First-principles data

crystal; space group; system; method; computed Eg [eV]; experiment
monoclinic LaHS2 (110); P2_1/m; 10.1 Å thick film; HSEsol; 3.4; -
monoclinic ordered CoSi0.75Ge0.25; Cm; -; LDA; 0.0; -
orthorhombic Pd-Ni compound Pd2Ni (110); Immm; 10.8 Å thick film; r²SCAN; 0.0; -
monoclinic ordered In0.2Ga0.8P0.8As0.2; Cm; -; HISS+SOC; 2.4; -
orthorhombic Mg-Sc-Ni compound MgScNi (001); Cmcm; 5.7 Å thick film; HSE06; 0.0; -
rhombohedral InSe (indium selenide); R-3m; -; PBEsol+D3(BJ); 0.3; InSe (R3m): band gap = 1.35 eV (at an unstated temperature, from exciton peaks in transmission)
Hf4NbN5; I4/m; -; HSE06; 0.0; -
orthorhombic Hf2ZrNi4Si4 (hafnium zirconium nickel silicide); Immm; -; r2SCAN+rVV10; 0.0; -